First-principles data

[HISS+SOC] Sc4C2SSe (P-6m2), (11-20)-oriented surface, slab thickness = 6.9 Å (remark: doubtful: this k-mesh is coarse for a metal): conduction band minimum below the vacuum level = 2.77 eV
[PBE0] Hg2GePbP4 (I-4): mean atomic volume = 24.4 Å³ per atom
[r2SCAN meta-GGA] SrSn5Te6 (C2/m): calculated Eg (direct) = 0.587 eV
[HISS] YNi4Ga2Al (R-3m), (11-20)-oriented surface, slab thickness = 8.0 Å: work function = 4.40 eV
[PET-OMAD-S (machine-learned potential)] Cd3HgSeTe3 (Cm), (010)-oriented surface, slab thickness = 9.1 Å: surface energy per unit area = 0.22 J/m2
[HSE06 hybrid DFT] Zr4Zn2S (C2/m), (100)-oriented surface, slab thickness = 13.3 Å (remark: doubtful: it includes the strain energy of another functional's geometry): surface energy per unit area = 1.92 J/m2
[HSE06 hybrid DFT] Hg2Zn3Te5 (R3m), (11-20)-oriented surface, slab thickness = 6.6 Å: calculated band gap = 1.98 eV
[SG4] Au2Ag2SnBi (I4mm), neutral Sn on the Bi site (Sn_{Bi}), 30 atoms per supercell: density of electronic states g(E) within roughly 0.4 eV on either side of the Fermi level = 0.347 states/eV per atom
[HSE06 hybrid DFT] CrSi4P4 (P1): density of electronic states g(E) within roughly 0.4 eV on either side of the Fermi level = 0.141 states/eV per atom, spin polarisation near the Fermi level = -92.75 %, maximum site-projected spin moment = 2.378 μB
[r²SCAN+D3(BJ)-ATM] ZnIn2VO6 (P1), O-site Se (Se_{O}) (site 3 of 6), on 1 of 18 sublattice sites (remark: doubtful: it includes the strain energy of another functional's geometry): substitution energy = 3.54 eV
[GFN1-xTB (tight binding)] Mo2S3Se (P-6m2) (remark: doubtful: it relaxed to a cell whose proportions differ from the given one's by over 8%): calculated widest band gap in the vicinity of the Fermi level = 0.682 eV, calculated energy separation between the highest filled and lowest empty states = 0.682 eV [measured: Mo2S3Se (alloy, P63/mmc): optical gap = 1.79 eV (1 layer, photoluminescence)]
[r2SCAN meta-GGA] Pd6InSb (P4/mmm), neutral vacancy on the Sb sublattice (V_{Sb}), 32 atoms per supercell: average outward movement of the atoms coordinating the defect site = -0.003 Å, maximum host-atom displacement = 0.131 Å
[r2SCAN meta-GGA] CdGa2HfO6 (P-3m1), (11-20) surface, 3.4 Å film: ionization potential (IP) = 6.90 eV
[HSE06 hybrid DFT] delafossite AgGaO2 (R-3m), Ga-site Au (Au_{Ga}), on 1 of 7 sublattice sites: calculated widest band gap in the vicinity of the Fermi level = 1.687 eV, calculated energy separation between the highest filled and lowest empty states = 1.687 eV, net spin magnetisation per cell = 2 μB, maximum site-projected spin moment = 0.887 μB [measured: undoped AgGaO2 (3-layer polytype, R-3m): band gap = 2.5 eV (powder, diffuse reflectance)]
[DFT (PBEsol)] RhCo3 (P6_3/mmc): mean atomic volume = 11.3 Å³ per atom
[optB88-vdW] Mg3LaAl8 (P3m1) (remark: doubtful: it includes the strain energy of another functional's geometry): ΔEf = -0.16 eV/atom
[r2SCAN meta-GGA] Mg2ScZn (P4mm), neutral Mg on the Zn site (Mg_{Zn}), 32 atoms per supercell: density of electronic states g(E) within roughly 0.4 eV on either side of the Fermi level = 0.625 states/eV per atom
[PET-OMat-S (machine-learned potential)] K2TlSbCl6 (R3), neutral native Cl interstitial (Cl_{i}), vs. pure elements, 30 atoms/cell: formation energy = -0.24 eV
[DFT (PBEsol)] Hf2ZnC (R-3m), (11-20)-oriented surface, slab thickness = 9.7 Å: work function = 3.33 eV
[OFR2] Ti5Ge3 (P6_3/mcm), Ti-site Rh (Rh_{Ti}) (15-fold site), on 1 of 20 sublattice sites: density of electronic states g(E) within roughly 0.4 eV on either side of the Fermi level = 0.765 states/eV per atom
[r2SCAN meta-GGA] chalcopyrite AgInS2 (I-42d), Ag-site Rh (Rh_{Ag}), on 1 of 8 sublattice sites: net spin magnetisation per cell = 2.074 μB, maximum site-projected spin moment = 1.352 μB
[DFT (PBEsol)] Al6PAs4Sb (Pm), neutral vacancy on the Al sublattice (V_{Al}) (next to 3 As and 1 Sb), 24 atoms per supercell (remark: doubtful): net spin magnetisation per cell = 0.153 μB, maximum site-projected spin moment = 0.032 μB
[DFT (PBEsol)] Fe5NiB6 (Amm2), neutral vacancy on the Fe sublattice (V_{Fe}) (site 2 of 3), vs. pure elements, 36 atoms/cell: formation energy = 1.96 eV
[MACE-MPA-0 (machine-learned potential)] InGaS3 (P61), Cd substituting for In, 1 in 6: substitution energy = 0.70 eV